{"formula": "trigonal ZrSnPtSe₆", "sg": "P3m1", "case": "+3% biaxial strain in (0001), no Poisson relaxation", "xc": "r2SCAN+D3(BJ)", "energy relative to the unstrained cell [meV/atom]": 21.31, "mean in-plane stress, positive in tension [GPa]": 4.381}
{"formula": "tetragonal La₂CrCu₃P₄", "sg": "P4̄m2", "xc": "MACE-MPA-0 (machine-learned potential)", "lowest optical phonon at the zone centre (negative if imaginary) [cm⁻¹]": 68.27}
{"formula": "rhombohedral NaYSSe", "sg": "R3m", "case": "+4.5% shear, axes [0001] and [11̄00]", "xc": "mBJ", "onset of strong absorption (10 per μm) [eV]": 3.616, "reflectance at 589 nm [%]": 16.31, "refractive index at 589 nm": 2.355, "extinction coefficient at 589 nm": 0.000, "refractive index at 193 nm": 2.090, "extinction coefficient at 193 nm": 1.669}
{"formula": "monoclinic NbWS₂Se₂", "sg": "Pm", "xc": "HSE06+D3(BJ)", "density of states within about 0.4 eV of the Fermi level [states/eV per atom]": 0.254}
{"formula": "triclinic C₃₀H₂₀", "sg": "P1̄", "xc": "DFT (LDA)", "remark": "doubtful", "electron effective mass [m_e]": 5.40}
{"formula": "hexagonal HCoOCl", "sg": "P6₃mc", "case": "up-down-up-down spin configuration", "xc": "DFT-PBEsol", "largest spin moment on one atom [μB]": 2.547, "energy relative to the parallel start [meV per Co atom]": -7.554}
{"formula": "tetragonal PtS", "sg": "P4₂/m", "xc": "sX-LDA", "computed smallest direct gap [eV]": 1.295, "expt.": "PtS (P42/mmc): optical gap 1.4 eV (at an unstated temperature, by diffuse reflectance)"}
{"formula": "tetragonal TaAsS", "sg": "P4/nmm", "xc": "RPA@r2SCAN", "formation energy [eV/atom]": -0.4}